DFT results

With PET-OMAD-S+D3(BJ) (machine-learned potential), we obtain for CsKTeCl6 (F-43m, No. 216) a bulk modulus of 17 GPa.
Calculations on the (110) surface of LiMg2Pt (Fm-3m, No. 225) (4.5 Å slab) with WC (remark: doubtful: it includes the strain energy of another functional's geometry) yield a surface energy of 1.01 J/m2.
With optB88-vdW, we obtain for a neutral Pb vacancy in antiperovskite Sr3PbO (Pm-3m) (40-atom cell, from the pure elements) (remark: doubtful) a formation energy of 4.55 eV.
With PBE, we obtain for Ni2ZnGa (P4/mmm, No. 123) (remark: doubtful: it includes the strain energy of another functional's geometry) a formation energy of -0.28 eV/atom.
With PBE, we obtain for HfZr2GeSi2N8 (Pm, No. 6) (remark: doubtful: the cell and its end members may not have kept one structure) an energy of mixing from HfGe3Si2N8 and HfZr3Si2N8 in the Pm structure of 6.656 meV/atom.
Calculations on the (101) surface of cupric oxide (P42/mmc, No. 131) (10.3 Å slab) with PBE yield a work function of 5.42 eV. Experiment gives CuO (tenorite, C2/c) a work function of 5.3 eV.
With PBE, we obtain for the (110) surface of Heusler Ni2MgSn (6.5 Å slab) a density of states within about 0.2 eV of the Fermi level of 0.603 states/eV per atom.
Calculations on K2AgGaF6 (Fm-3m) with PBE yield a highest zone-centre vibration of the computed cell of 512.1 cm⁻¹.
Calculations on the (110) surface of Mo (Im-3m) (6.7 Å film) with PBE yield a surface energy of 2.93 J/m2. Measurements on Mo (bcc, Im-3m) find a mean surface energy of 2.2 J/m².
With PBEsol, we obtain for Pt_Cu in LiBeIrCu (F-43m, No. 216) (substitution level 1/8) a substitution energy of -0.86 eV.
Calculations on Pd_Ni (site 2 of 3) in Ni3CuAl4 (P4/mmm, No. 123) (substitution level 1/12) with PBEsol yield a density of states within about 0.4 eV of the Fermi level of 0.318 states/eV per atom.
Calculations on Nb substituting for W in WVS4 (P-6m2) (1 in 4) with PBE+D3(BJ) yield a substitution energy of -0.52 eV.
With SCAN, we obtain for the (100) surface of In2SeS (Pmn21, No. 31) (6.1 Å slab) (remark: doubtful: it includes the strain energy of another functional's geometry) a surface energy of 0.61 J/m2.
With PBE+D3(BJ), we obtain for a nanosheet of Ga2SeS (R3m, No. 160) (2L) (remark: doubtful) an electron affinity of 3.85 eV.
Calculations on MgZnO2 (Pmc21) with HSE06@PBE yield a calculated smallest direct gap of 3.869 eV. In experiments on MgZnO2 (alloy, P63mc), the band gap is 4.5 eV (film).
Calculations on La4MgZn3 (Im-3m, No. 229) with PW91 yield a density of states within about 0.4 eV of the Fermi level of 1.008 states/eV per atom.